Simulation summary

According to LDA, a free-standing 2D crystal of BiAsSeTe2 [#160] (3-layer slab) (remark: doubtful) has an EA of 4.8 eV. At the PET-OMat-S (machine-learned potential) level, the neutral Hf vacancy (site 3 of 5) in GeHf5N8 [#6] (28-atom cell, chemical potentials of the pure elements) shows a formation energy E_f of 9.3 eV. According to PET-OMAD-S (machine-learned potential), Zn3HgMgS5 [#160] (remark: without LO-TO splitting) has a top zone-centre optical mode of 392 cm⁻¹. At the PBE level, PtRuRe2Si2 [#31] (remark: doubtful: it includes the strain energy of another functional's geometry) shows an enthalpy of formation of -0.2 eV per atom. According to r²SCAN+SOC, the B31 rhodium monogermanide(001) surface (16.1 Å thick film) has a density of states within about 0.2 eV of the Fermi energy of 0.393 states/eV per atom. At the PBEsol level, the CuCo(11-20) surface [#187] (3.7 Å thick film) shows a net magnetization of 0.9 μ_B/atom. When In (I4/mmm) is measured, the work function is 4.12 eV. At the PBE+D3(BJ) level, the bcc indium metal(111) surface (18.7 Å thick film) shows a workfunction of 3.8 eV. According to PBE, neutral H in an interstitial position in AlBNAs [#8] (biaxially strained by -1.5% in the (10-10) plane (ordered-cell indices), supercell of 36 atoms, chemical potentials of the pure elements) (remark: doubtful: it includes the strain energy of another functional's geometry) has a formation energy E_f of 0.9 eV. According to optB86b-vdW, PtCoGeSi [#4] has a theoretical energy band gap of 0.0 eV. At the WC level, Ni3Sb4 [#12] shows a V/N of 19 Å^3/atom. According to PBEsol, the Ni3Pd(110) surface [#47] (6.2 Å thick film) has an average nearest-neighbor distance ⟨d_NN⟩ of 2.441 Å, an extent of the slab's atomic coordinates along the surface normal of 4.317 Å and a minimum nearest-neighbour distance of 2.397 Å. According to LDA, a free-standing 2D crystal of HfNI (hafnium nitride iodide) [#166] (1L nanosheet) has an ionisation energy of 5.2 eV. At the PET-OMat-S (machine-learned potential) level, the (10-10) surface of Hf2TiC3 [P-3m1] (11.1 Å film) shows a surface energy per unit area of 3.4 J m⁻². In experiments on TiB2 (P6/mmm), the volume is 8.59 Å³/atom (diffraction). At the PBEsol level, AlB2-type titanium diboride [#191] shows a V/N of 8 Å^3/atom. According to PBEsol, a neutral Te-on-Ta antisite in TaZrSe2Te2 [#10] (24-atom cell, chemical potentials of the pure elements) has a formation energy E_f of 2.6 eV. At the PBE level, Pb substituting for Bi (site 2 of 2) in a sheet of Bi2InSbS2Te4 (1 in 4) (remark: doubtful: it includes the strain energy of another functional's geometry) shows a ΔE_sub of 0.5 eV. According to LDA, W6C5 [#12] has a theoretical energy band gap of 0.0 eV. At the LDA level, a free-standing 2D crystal of PtSnS2Se2 [#10] (1L nanosheet) shows an EA of 5.0 eV. At the PBE level, Li3PSeS3 [Cm] (remark: doubtful) shows a directional harmonic mean hole mass ⟨1/m_h*⟩⁻¹ of 1.449 m_e. According to r²SCAN, hexagonal molybdenum monophosphide (remark: doubtful: it includes the strain energy of another functional's geometry) has an enthalpy of formation of -0.7 eV per atom. According to PET-OMat-S (machine-learned potential), LaEuP2O8 [I-4m2] has an elastic stiffness coefficient c44 of 44.27 GPa, a maximum phonon frequency at Γ (simulation cell) of 977.6 cm⁻¹, a Poisson's ratio (Voigt–Reuss–Hill average) of 0.326, a polycrystalline P-wave velocity of 5.712 km/s, a shear sound speed (polycrystalline) of 2.901 km/s and a Θ_D (elastic) of 404.4 K. At the HSE06 level, a N dopant on a Se site (next to 3 Mo) in MoWSe4 [#187] (1/16 substitution) shows a theoretical E_gap (HOMO-LUMO) of 0.000 eV. Experimentally, bulk NaCl (Fm-3m) has a band gap of 8.97 eV. At the r²SCAN level, the (110) surface of rock-salt NaCl [Fm-3m] (8.0 Å film) shows a theoretical smallest direct gap of 5.102 eV. At the PBEsol level, the SiGe2N4(010) surface [#11] (4.5 Å thick film) shows a surface energy per unit area of 2.5 J m⁻².